GST-124 (GeSb2Te4) (R3m), sheared by +2.25% between the [1-100] and [0001] axes | r2SCAN+rVV10 (remark: without LO-TO splitting) | highest-frequency Γ mode without LO–TO splitting 186 cm⁻¹; vs experimental value: GeSb2Te4 (alloy, R-3m): highest zone-centre phonon = 172.5 cm⁻¹ (film, Raman scattering at 633 nm)
Li2CaAs2 (P-3m1) | PBEsol (remark: without LO-TO splitting) | highest-frequency Γ mode without LO–TO splitting 388 cm⁻¹